Computed values

columbite O$_2$Ti by DFT-PBEsol (remark: without LO-TO splitting) -> highest phonon wavenumber at q = 0 (without LO–TO splitting) 804 1/cm [experiment: O2Ti (rutile, P42/mnm): highest zone-centre phonon 826 cm⁻¹ (B2g, highest Raman-active mode)]
AuBiCa (space group F-43m, cubic) by PET-MAD-S 1.6 (machine-learned potential) (remark: without LO-TO splitting) -> highest phonon wavenumber at q = 0 (without LO–TO splitting) 173 1/cm
BaPtSi3 (space group I4mm), -1.5% uniaxial strain along [001], other dimensions held by DFT-PBEsol (remark: without LO-TO splitting) -> highest phonon wavenumber at q = 0 (without LO–TO splitting) 363 1/cm
ordered Mg$_{0.25}$Zn$_{0.75}$S$_{0.5}$Se$_{0.5}$ (space group P3m1, trigonal) by DFT-PBE (remark: without LO-TO splitting) -> highest phonon wavenumber at q = 0 (without LO–TO splitting) 363 1/cm
Cd$_3$PbSe$_4$ (space group Amm2, orthorhombic) by DFT-PBEsol (remark: without LO-TO splitting) -> highest phonon wavenumber at q = 0 (without LO–TO splitting) 176 1/cm
HgS$_2$Sb (space group R-3m, rhombohedral) by PET-OMat-S (machine-learned potential) (remark: without LO-TO splitting) -> highest phonon wavenumber at q = 0 (without LO–TO splitting) 196 1/cm
Fe$_3$Ni$_3$Pt$_2$ (space group P4mm, tetragonal) by EAM (force field) (remark: without LO-TO splitting) -> highest phonon wavenumber at q = 0 (without LO–TO splitting) 280 1/cm
tetragonal PtS, (001)-plane biaxial strain: +1.5%, cell clamped out of plane by GFN1-xTB (tight binding) (remark: doubtful: it relaxed to a cell whose proportions differ from the given one's by over 8%; without LO-TO splitting) -> highest phonon wavenumber at q = 0 (without LO–TO splitting) 357 1/cm
FePdPt$_2$ (space group P4/mmm, tetragonal) by PET-OMat-S (machine-learned potential) (remark: not the ground state; without LO-TO splitting) -> highest phonon wavenumber at q = 0 (without LO–TO splitting) 205 1/cm
Hg$_2$PbSTe$_2$ (space group P3m1, trigonal) by DFT (r2SCAN) (remark: without LO-TO splitting) -> highest phonon wavenumber at q = 0 (without LO–TO splitting) 162 1/cm
GeTi (space group F-43m, cubic), using the SnGe cell parameters by MACE-MPA-0 (machine-learned potential) (remark: without LO-TO splitting) -> highest phonon wavenumber at q = 0 (without LO–TO splitting) 183 1/cm
macedonite (O$_3$PbTi) by DFT-PBEsol (remark: without LO-TO splitting) -> highest phonon wavenumber at q = 0 (without LO–TO splitting) 653 1/cm [experiment: highest zone-centre phonon 626.8 cm⁻¹ (tetragonal perovskite, ceramic, 300 K, unpolarised Raman)]
SnZrS2Se2 (space group P2/m) by PBE+D3(BJ) (remark: without LO-TO splitting) -> highest phonon wavenumber at q = 0 (without LO–TO splitting) 309 1/cm
cubic O$_3$SrTi (space group Pm-3m, cubic), (110)-plane biaxial strain: +2.4% by rigid-ion Morse (force field) (remark: without LO-TO splitting) -> highest phonon wavenumber at q = 0 (without LO–TO splitting) 686 1/cm [experiment: unstrained O3SrTi (cubic perovskite, Pm-3m): highest zone-centre phonon 546 cm⁻¹ (earlier experimental reports)]
CuO (space group P6$_3$mc, hexagonal) by DFT-PBEsol (remark: without LO-TO splitting) -> highest phonon wavenumber at q = 0 (without LO–TO splitting) 513 1/cm [experiment: CuO (monoclinic (tenorite), C2/c): highest zone-centre phonon 625 cm⁻¹ (powder, 300 K, Raman spectroscopy)]
ordered Al$_{0.6}$Ga$_{0.4}$P$_{0.2}$As$_{0.8}$ (space group R3m, rhombohedral) by PET-OMat-S (machine-learned potential) (remark: without LO-TO splitting) -> highest phonon wavenumber at q = 0 (without LO–TO splitting) 422 1/cm